| Crystal | Space group | System | Theory | V/N [Å³/atom] | measured |
|---|---|---|---|---|---|
| OsO4 | I-42m | at 2 GPa | r²SCAN+D3(BJ) | 14 | OsO4 (C2) at ambient pressure: volume 16.43 Å³/atom (diffraction) |
| SnSi3Ge4 | No. 156 | - | HSE06 | 23 | - |
| SrPtGe3 | No. 107 | - | PBEsol | 20 | - |
| LaCu2SnGe | No. 107 | - | LDA | 19 | - |